Computed values

Calculations on Al3CoTi2 (#99) with WC yield a density of states within about 0.2 eV of the Fermi energy of 0.827 states/eV per atom. With DFT-LDA, we obtain for PdPtSi2 (#31) ([100] axis strained uniaxially by -3%) a density of states within about 0.2 eV of the Fermi energy of 0.239 states/eV per atom, a strain energy of 5.661 meV per atom and a uniaxial stress (+ tensile, − compressive) of -3.862 GPa. Calculations on Cu3InO2 (#166) (-1.6% equibiaxial strain in (0001)) with DFT (PBEsol) yield a density of states within about 0.2 eV of the Fermi energy of 0.087 states/eV per atom, a strain energy of 1.642 meV per atom and a mean in-plane normal stress in the tension-positive convention of -0.981 GPa. Calculations on ZrCu2P2 (#164) (ε = +2.4% along [0001], all other strain components zero) with DFT-LDA yield a density of states within about 0.2 eV of the Fermi energy of 0.150 states/eV per atom, a strain energy of 6.567 meV per atom and a uniaxial stress (+ tensile, − compressive) of 5.782 GPa. With TPSS, we obtain for ZnPb2Te3 (#139) (at 0.5 gigapascals) (remark: doubtful) a density of states within about 0.2 eV of the Fermi energy of 0.071 states/eV per atom. Calculations on MoLi3I6 (#225) (at 15 gigapascals) with RPBE yield a density of states within about 0.2 eV of the Fermi energy of 0.536 states/eV per atom. With optB88-vdW, we obtain for Pb3CGe2 (#119) a density of states within about 0.2 eV of the Fermi energy of 0.344 states/eV per atom. With PBE+SOC, we obtain for nickel (#225) a density of states within about 0.2 eV of the Fermi energy of 1.668 states/eV per atom, an average band velocity magnitude at EF of 2.780 10⁵ m/s and a largest single-site spin moment (m_max) of 0.654 Bohr magnetons. As measured, it has an ordered moment of 0.62 μB (for Ni, neutron scattering).